Calculated properties

GGA-PBE run on Pt1 Se1 Te1 (P3m1, No. 156), under 2 GPa pressure finished: calculated band gap E_g = 0.00 eV
r²SCAN run on Al4 N5 Y1 (Immm, No. 71) finished: calculated band gap E_g = 2.08 eV
r²SCAN run on ordered Ta0.5Nb0.5N (P-6m2, No. 187), ordered, space group P-6m2, 25% unlike pairs finished: calculated band gap E_g = 0.00 eV
r²SCAN run on Hf1 O6 Pb2 Sr1 (Fm-3m, No. 225), in the unit cell of Pb2SrIrO6 finished: calculated band gap E_g = 0.00 eV
revPBE run on Ge2 S1 Se3 Sn2 (Pm, No. 6), ε_biax = -1.5% in the (001) plane finished: calculated band gap E_g = 0.60 eV
GW (G₀W₀@PBE) run on Ca2TiSnO6 (Fm-3m) finished: calculated band gap E_g = 5.22 eV
LDA run on Bi2Te3 (R-3m) finished: calculated band gap E_g = 0.15 eV; vs lab value: band gap 0.13 eV (rhombohedral tetradymite, earlier experiments)
GGA-PBE run on AlNbO4 (aluminum niobate) (I-4m2, No. 119) finished: calculated band gap E_g = 1.80 eV
HSE run on S (sulfur) (P3_221, No. 154), uniaxially strained by +3% along [1-100], zero transverse strain finished: calculated band gap E_g = 2.85 eV; vs lab value: unstrained S (Fddd): band gap 2.5 eV
HSE06@PBE run on ZrBr4 (P2/c), -3% biaxial strain in the (001) plane finished: calculated band gap E_g = 4.12 eV
GW (G₀W₀@PBE) run on wurtzite BeO (P63mc) finished: calculated band gap E_g = 10.38 eV; vs lab value: band gap 10.5 eV
HSE06@PBE run on ordered Mg0.5Zn0.5O (P3m1, No. 156), under uniaxial strain of +1.5% in the [0001] direction finished: calculated band gap E_g = 3.54 eV; vs lab value: Mg0.5Zn0.5O (alloy, P63mc): band gap 4.5 eV (film)
HSE run on Br1 F1 N2 Ti2, 2D sheet, strained +1.5% along both in-plane axes finished: calculated band gap E_g = 1.58 eV
HSE06@PBE run on ordered Sr0.25Ca0.75O (C2/m, No. 12) finished: calculated band gap E_g = 5.41 eV
GGA-PBE run on cubic Ag2O (Pn-3m), +0.8% biaxial strain in the (001) plane finished: calculated band gap E_g = 0.00 eV; vs lab value: unstrained Ag2O (Pn-3m): band gap 1.2 eV (300 K)
LDA run on K2 Nb1 O6 Ta1 (P4mm, No. 99) finished: calculated band gap E_g = 1.77 eV; vs lab value: KTa0.5Nb0.5O3 (alloy): band gap 3.6 eV
GFN1-xTB (tight binding) run on Al1 B3 N4 (Pmm2, No. 25), under 4 GPa pressure finished: calculated band gap E_g = 0.37 eV
PBEsol+SOC run on PbBi2Te4 (I-4m2), at 6 GPa finished: calculated band gap E_g = 0.00 eV; vs lab value: PbBi2Te4 (phase not stated) at ambient pressure: band gap 0.2 eV (approximate)
GGA-PBEsol run on HfNb3O8 (R-3m) finished: calculated band gap E_g = 0.00 eV
GLLB-SC run on Al3 N4 Y1 (Cmmm, No. 65), (001) in-plane biaxial strain of +3%, no out-of-plane cell relaxation finished: calculated band gap E_g = 3.75 eV
HSE run on Li3AsO4 (lithium arsenate) (I4/mmm, No. 139) finished: calculated band gap E_g = 3.14 eV
GGA-PBE run on Ca2ZrTiO6 (P4/mmm), on the lattice of Pb2ZrTiO6 finished: calculated band gap E_g = 1.48 eV
GGA-PBE run on MgCu2-type ZrW2, ε_biax = -2.4% in the (001) plane finished: calculated band gap E_g = 0.00 eV; vs lab value: unstrained ZrW2 (Fd-3m): band gap 0 eV (a metal, no gap)
GGA-PBEsol run on beta-germanium nitride (P6_3/m, No. 176), (0001) in-plane biaxial strain of +2.4%, no out-of-plane cell relaxation finished: calculated band gap E_g = 1.36 eV
GFN1-xTB (tight binding) run on GeSi2 (I-4m2), +2% uniaxial strain along [001], other dimensions held finished: calculated band gap E_g = 0.35 eV
HSE run on Ge1 S1 Se1, 2D sheet, strained +1.5% along both in-plane axes finished: calculated band gap E_g = 0.91 eV
WC run on Ge1 O8 Si2 Ti1 (Immm, No. 71), ε_biax = +2% in the (100) plane finished: calculated band gap E_g = 1.66 eV
HSE06@PBE run on Br12 Cs4 Ga1 Nb1 (R-3m, No. 166), uniaxially strained by +1% along [1-100], zero transverse strain finished: calculated band gap E_g = 1.84 eV
HSE run on Re1 S3 Se1 W1 (P3m1, No. 156) finished: calculated band gap E_g = 0.00 eV
GGA-PBEsol run on CoSe (cobalt(II) selenide) (P6_3/mmc, No. 194), under uniaxial strain of +1.5% in the [0001] direction finished: calculated band gap E_g = 0.00 eV
HSE03 run on O9 Pb3 Sn1 Ti2 (P4mm, No. 99), ε_biax = -1% in the (001) plane finished: calculated band gap E_g = 2.66 eV
r²SCAN run on Co3 Pd1 (Imm2, No. 44), under uniaxial strain of -2% in the [100] direction finished: calculated band gap E_g = 0.00 eV